Calculated properties

PBEsol run on KLaNb2O6 in I-42m, No. 121 finished: atomic volume = 12.8 Å³/atom
LDA run on AgCNO in Cmcm, No. 63 finished: computed maximum bandgap in the neighbourhood of the Fermi energy = 1.703 eV, computed electronic gap between occupied and empty levels = 1.703 eV; vs expt.: optical gap 4.0 eV (optical)
r²SCAN run on As8Ge2PbSnZn4 in C2, No. 5 finished: ΔHf = -0.20 eV atom⁻¹
r2SCAN+rVV10 run on Be12Pd in I4/mmm, No. 139, Ag incorporated on the Pd sublattice (Ag_Pd), 1 out of 4 (remark: doubtful: it includes the strain energy of another functional's geometry) finished: energy of substitution = 2.35 eV
PET-MAD-S 1.6 (machine-learned potential) run on Ti4CuSe8 in I-4m2, neutral C interstitial, 26-atom cell, from the pure elements finished: formation energy = 2.58 eV
HSE06 run on Hf2Si(100) slab in I4/mcm, No. 140, 9.8 Å slab (remark: doubtful: it includes the strain energy of another functional's geometry) finished: surface energy per unit area = 2.82 J m-2
rVV10 run on Br6CuMn in C2/m, No. 12, neutral Br self-interstitial (Br_i), 24-atom cell, chemical potentials of the pure elements finished: formation energy = 0.51 eV
HSE06 run on AlGaNP in Pmn2_1, No. 31, neutral Al self-interstitial (Al_i), 32-atom cell, chemical potentials of the pure elements (remark: doubtful: it includes the strain energy of another functional's geometry) finished: formation energy = 3.10 eV
LDA run on GeO in Pca2_1, No. 29 (remark: doubtful) finished: electron effective mass = 0.87 m0
SG4 run on MoRu6W in P-3m1, No. 164, neutral antisite Mo on the W sublattice (Mo_W), 48-atom cell, chemical potentials of the pure elements (remark: doubtful: it includes the strain energy of another functional's geometry) finished: formation energy = 0.03 eV
r²SCAN run on Hf3S12Sn4Zr in Pm, No. 6 (remark: doubtful) finished: electron effective mass = 0.78 m0
r²SCAN run on BiO5SrV in P-1, No. 2, Cl incorporated on the O sublattice (Cl_O) (site 3 of 5), 1 out of 20 finished: energy of substitution = 2.51 eV